Computed values

At the HSE06 level, Ga2S2Te in I41md shows a computed minimum direct band gap of 3.203 eV and a hole conductivity effective mass (directional harmonic mean) of 1.685 m_0. According to optB86b-vdW, Pt₁₀NiPd in P2/m has a total magnetic moment per atom of 0.06 μB/atom. At the HSE03 level, W₃Ag₂Ni in P4/mmm (lattice fixed to that of W₃Ir₂Ni) shows a computed band gap of 0.00 eV. According to PBEsol, CsTaAs2O8 in C2/m (+1% biaxial strain in the (010) plane, other dimensions held) has a computed band gap of 3.05 eV. At the optPBE-vdW level, TiMoN₂ in R-3m shows a formation energy from the elements of -1.07 eV per atom. At the LDA level, RbCuFeTe₂ in I-4m2 (remark: not the ground state; doubtful: it includes the strain energy of another functional's geometry) shows a formation energy from the elements of -0.20 eV per atom. At the r2SCAN level, Pb2LiCuS2F2 in P-4m2 (-3.6% biaxial strain in the (001) plane) shows a hole conductivity effective mass (directional harmonic mean) of 0.995 m_0, an E_strain of 16.20 meV per atom and an average in-plane stress (σ_xx + σ_yy)/2 (tensile > 0) of -4.046 GPa. At the HSE06+BSE level, InAl₃As₃P in Amm2 ([100], [001] shear strain component = +4.5%) shows a 50th-percentile optical transition energy of 4.292 eV. According to PET-OMat-S (machine-learned potential), BaGe₃O₄ in P-62c ((10-10) plane strained biaxially by +2.4%) has an E_strain of 5.467 meV per atom and an average in-plane stress (σ_xx + σ_yy)/2 (tensile > 0) of 1.914 GPa. According to MACE-MPA-0 (machine-learned potential), YOs₃B₂ in P6/mmm has a lowest q = 0 optical phonon frequency ν_opt (minus sign if imaginary) of -98.53 1/cm. According to HSE06, Pb2MgMoO6 in C2/m has a computed minimum direct band gap of 3.062 eV and a 50th-percentile optical transition energy of 6.294 eV. At the LAK level, TaRu₄Al₃ in P4/mmm shows a formation energy from the elements of -0.83 eV per atom. According to HSE06, Ge₄SeTe₃ in Cm has a mean atomic volume of 26.5 Å³ per atom. According to HSE06, Ag₅Cu₂ in I4/mmm has a formation energy from the elements of 0.03 eV per atom. At the LDA level, Ge₃S₂Te₄ in P3m1 (pressurized to 4 GPa) shows a mean atomic volume of 22.2 Å³ per atom. At the r2SCAN level, AgSbS2 in R-3m shows a mean atomic volume of 21.2 Å³ per atom. As measured, AgSbS2 (C2/c) has a volume of 23.17 Å³/atom (diffraction).